First-principles data

Task: estimate the DFT (r2SCAN) result for KInS2 in R-3m.
Answer: theoretical density 3.77 g/cm^3 and energy above the convex hull of competing phases 35 meV atom⁻¹

Task: estimate the DFT (PBEsol) result for Zr2CO in R-3m.
Answer: electron-phonon resistivity at 300 K 15.1 μΩ cm

Q: What does DFT (PBE) give for LaIr2B2 in I4/mmm?
A: The heat of formation is -0.67 eV/atom.

Q: What does DFT (r2SCAN) give for Li3LaSbAs in P2/m?
A: The total magnetic moment per atom is 0.00 μ_B/atom.

Q: What does DFT (r2SCAN) give for lithium monoarsenide in P212121?
A: The larger of the average electron and hole effective masses is 0.72 m_0.

Q: What does DFT (r2SCAN) give for LiRuGa2 in Fm-3m?
A: The volume is 13.5 Å3/atom.
In the lab, it shows a volume of 14.03 Å³/atom (diffraction).

Task: estimate the PET-MAD, harmonic, on a structure that the potential relaxed and DFT didn't result for Ca3Y5Al4 in P4/mmm (element: Ca).
Answer: MLIP-predicted lowest ω_opt(Γ) (< 0 if imaginary) 40 cm⁻¹, MLIP highest zone-center phonon frequency without the non-analytical correction 235 cm⁻¹, minimum phonon frequency over cell-doubling q-points with a machine-learned interatomic potential (negative values denote imaginary frequencies) 15 cm⁻¹, most negative phonon frequency (MLIP, 0 if no imaginary modes) 0 cm⁻¹, highest phonon wavenumber calculated with a machine-learning force field 264 cm⁻¹ and ⟨ωph⟩ (ML potential) 152 cm⁻¹

Task: estimate the DFT (r2SCAN) result for Rb2GeF6 in P63mc.
Answer: volume 16.3 Å3/atom
Measurements on it find a volume of 16.35 Å³/atom (diffraction).